[HSE06] Mg2Cd3Se5 in I-4m2, No. 119: computed band gap = 2.25 eV
[r²SCAN+rVV10] GdBi6InGe4Te15 in P3, No. 143: computed band gap = 0.55 eV
[HSE06] Cu2ZnSiTeSe3 in Cm, No. 8: computed band gap = 1.34 eV
[HSE06 with spin-orbit coupling] LuZr2NiPt2Sn2Bi in C222_1, No. 20: computed band gap = 0.66 eV
[r²SCANh] SiC in P2_1, No. 4: computed band gap = 3.31 eV [lab value: SiC (4H, P63mc): band gap 3.28 eV]
[HSE06] Ba2B4Se13 in P21/c: computed band gap = 2.31 eV
[HSE06] BiMgSbO6 in P4_2nm, No. 102: computed band gap = 1.86 eV
[HSE06+D3] NaLiCdSiTe4 in I-4, No. 82: computed band gap = 2.20 eV
[HSE06] CaSi4O9 in C2/m: computed band gap = 6.44 eV
[r²SCAN+rVV10] TiNi8InGa6 in P4/mmm, No. 123: computed band gap = 0.00 eV
[r2SCAN] Li2Sc2Hf5N8 in P-3m1: computed band gap = 0.00 eV
[HSE06] Ag11V12IF72 in P2/m, No. 10: computed band gap = 1.20 eV
[HSE06] Y2(CN2)3 in R-3c, No. 167: computed band gap = 5.22 eV
[HSE06] CsRbS4 in I-42d, No. 122: computed band gap = 2.88 eV
[HSE06+D3] Ba4LaAsS4 in I4/m, No. 87: computed band gap = 1.41 eV
[HSE06] Ca2Bi2Mg2O9 in P-3c1, No. 165: computed band gap = 3.31 eV
[HSE06] CsSn2Nb3O10 in Pmc2_1, No. 26: computed band gap = 2.17 eV
[DD-r²SCANH with spin-orbit coupling] KLi2AgP2O7 in C222_1, No. 20: computed band gap = 7.38 eV
[HSE06] YZnAsO in R-3m: computed band gap = 1.44 eV [lab value: YZnAsO (P4/nmm): band gap 1.9 eV (optical)]
[HSE06] Ac4Bi2MgO4 in I4/mmm, No. 139: computed band gap = 0.75 eV
[DD-RSH-CAM with spin-orbit coupling] wadeite-type Rb2TiSi3O9: computed band gap = 7.70 eV
[HSE06] SrCaU2O8 in R-3m: computed band gap = 3.67 eV
[optB86b-vdW] ThPa2Te9 in P-1: computed band gap = 0.00 eV
[HSE06] Zn10Pd3O16 in Pmmm, No. 47: computed band gap = 2.95 eV